Compound & Space group & System & Theory & Remark & Result & lab value \\
\hline
Sn2CGe & P3m1 & - & GGA-PBEsol & - & density 6.649 g/cc; average distance from each atom to its closest neighbor 2.293 angstrom; lattice parameter a 3.310 angstrom; c-axis lattice parameter 16.96 angstrom; average Sn-site bond length (first coordination sphere) 2.615 angstrom & - \\
InSbTe$_3$ & No. 8 & at 0.5 GPa & GGA-PBEsol & - & lattice parameter a 13.40 angstrom; unit-cell parameter b 4.256 angstrom; c-axis lattice parameter 6.531 angstrom; density 5.873 g/cc; average distance from each atom to its closest neighbor 2.793 angstrom; distance from indium to the closest atom in its first coordination shell 2.793 angstrom & - \\
Mo$_2$WTaSe$_8$ & No. 25 & -2.4% biaxial strain in the (010) plane & PBE+D3(BJ) & doubtful & electronic DOS in a window of about ±0.4 eV centered on the Fermi energy 0.300 states/eV per atom & - \\
scandium nitride & No. 194 & - & r²SCAN & - & lowest zone-centre optic mode frequency (negative when imaginary) 265.6 cm^-1 & - \\
h-boron nitride & - & +3.6% uniaxial strain along [1-100] & LDA & - & mean atomic volume 9.0 Å3/atom & unstrained BN (P63/mmc): volume = 9.04 Å³/atom (diffraction) \\
RuMnTi$_2$ & No. 123 & - & LDA & - & E$_{form}$ -0.55 eV/atom & - \\
fluorite-type titanium hydride & - & +2.4% uniaxial strain along [111] & r²SCAN & - & lattice parameter a 4.408 angstrom; density 3.872 g/cc; average distance from each atom to its closest neighbor 1.901 angstrom; distance from titanium to the closest atom in its first coordination shell 1.901 angstrom; longest Ti–neighbour distance in the first coordination sphere 1.931 angstrom; average strain perpendicular to the loading direction -1.274 % & unstrained TiH2 (fcc, Fm-3m): a = 4.458 Å (X-ray diffraction), density = 3.75 g/cm³ \\
ReWO$_6$ & No. 51 & - & r²SCAN & - & electronic DOS in a window of about ±0.4 eV centered on the Fermi energy 0.130 states/eV per atom & - \\
BAlAsBi & No. 160 & - & MS2 & doubtful: it includes the strain energy of another functional's geometry & E$_{form}$ 0.13 eV/atom & - \\
Ga$_2$InSb$_3$As$_2$P$_4$ & No. 1 & - & PET-MAD-S 1.6 (machine-learned potential) & - & mean atomic volume 24.8 Å3/atom & - \\
Sr4Cd4Pb3Te3 & Cm & -3% biaxial strain in the (001) plane & GGA-PBE & - & mean atomic volume 33.1 Å3/atom & - \\
GeSn$_3$O$_4$ & - & ultrathin sheet & GGA-PBEsol & - & E$_{vac}$ − E$_{VBM}$ 5.30 eV & - \\
LiAsSe$_2$ & No. 123 & - & GGA-PBEsol & - & bulk modulus B$_0$ 67 GPa & - \\
Mo$_3$WS$_8$ & No. 25 & +2.4% biaxial strain in the (001) plane, other dimensions held & GFN1-xTB (tight binding) & doubtful: it relaxed to a cell whose proportions differ from the given one's by over 8% & conduction-band effective mass 0.81 mₑ & - \\
B2 GaCo & - & -1.6% uniaxial strain along [111] & PET-MAD-S 1.6 (machine-learned potential) & - & lowest zone-centre optic mode frequency (negative when imaginary) 239.9 cm^-1 & - \\
AlScN$_2$ & No. 156 & on the lattice of GaAlN2 & GGA-PBEsol & without LO-TO splitting & highest-frequency Γ mode without LO–TO splitting 777 cm^-1 & - \\